AcAs in Fm-3m by HSE06 -> computed energy band gap 0.4 eV
BeGa$_2$O$_4$ in I$\bar{4}$2d by DD-r2SCANH with spin-orbit coupling -> computed energy band gap 6.3 eV
SnGeTe2 in R3m by HSE06 -> computed energy band gap 0.6 eV
BePtO$_3$ in R$\bar{3}$c by HSE06 -> computed energy band gap 2.7 eV
LaBO3 in Cmcm by HSE06 -> computed energy band gap 6.1 eV
K$_3$As$_6$P in P4$_1$ by r2SCAN+rVV10 -> computed energy band gap 2.0 eV
HfMo2O8 in P-3m1 by HSE06 -> computed energy band gap 4.7 eV
Li$_2$PbSiTe$_4$ in I$\bar{4}$2m by HSE06+D3 -> computed energy band gap 1.4 eV
TiO$_2$ in P$\bar{3}$1m by HSE06 -> computed energy band gap 3.4 eV [measured: TiO2 (anatase, I41/amd): band gap 3.2 eV]
RbNa$_2$CoV$_2$O$_8$ in P$\bar{3}$m1, start: r²SCAN by GW (G₀W₀@r2SCAN) -> computed energy band gap 3.0 eV
Pb$_3$Cd$_2$O$_8$ in P4$_3$32 by r2SCAN -> computed energy band gap 0.6 eV
Li$_2$AgPS$_4$ in Pmn2$_1$ by HSE06+D3 -> computed energy band gap 3.7 eV
CsCuO in I4$_1$/amd by r2SCAN -> computed energy band gap 1.7 eV
GaGeO2N in C2/m by an optimally tuned hybrid with spin-orbit coupling -> computed energy band gap 4.3 eV
LiAl$_3$GeSb$_2$ in Imm2 by DD-RSH-CAM with spin-orbit coupling -> computed energy band gap 1.0 eV
CdSiO$_3$ in C2/c by HSE06 -> computed energy band gap 4.5 eV [measured: CdSiO3 (P21/c): band gap 5.1 eV (powder, 10 K, synchrotron UV-VUV luminescence excitation edge)]
ZnGeAs$_2$ in Pbam by r2SCAN+rVV10 -> computed energy band gap 0.0 eV [measured: ZnGeAs2 (chalcopyrite, I-42d): band gap 1.16 eV]
SrB$_2$O$_4$ in Pbcn by r2SCAN -> computed energy band gap 5.6 eV
Li₂MgSiTe₄ in #82 by HSE06 -> computed energy band gap 2.6 eV
CuMgV$_2$O$_7$ in P2/c by r2SCAN+U -> computed energy band gap 2.1 eV
In3AlGeSiAs4 in Cm by HSE06 -> computed energy band gap 1.1 eV
ZnSb2 in P21/c by r2SCANh -> computed energy band gap 1.0 eV
RbSbS$_2$ in C2/c by HSE06 -> computed energy band gap 2.4 eV
strontium neodymium fluoride (Sr₃NdF₉) in #99 by HSE06 (remark: 4f levels left out) -> computed energy band gap 7.4 eV
Au$_2$Bi$_3$ in P6$_3$/mmc by r2SCAN+rVV10 -> computed energy band gap 0.0 eV
NiB$_4$O$_7$ in Cmcm by r2SCAN+U -> computed energy band gap 3.6 eV
Sb$_4$BO$_6$(BO$_3$) in P2$_1$ by HSE06 -> computed energy band gap 4.7 eV
Sn2As5 in P-1 by HSE06 -> computed energy band gap 0.0 eV
Li$_{10}$Au$_3$Zn$_4$GaAl$_2$As$_{10}$ in C2 by HSE06 -> computed energy band gap 0.9 eV
ilmenite-type TiSnO3 in R-3 by HSE06 -> computed energy band gap 2.2 eV [measured: band gap 1.82 eV (powder, diffuse reflectance)]
InGe$_2$Se in P3m1 by HSE06+D3 -> computed energy band gap 0.9 eV
TlSr$_2$LaO$_4$ in P4/mmm by HSE06 -> computed energy band gap 0.0 eV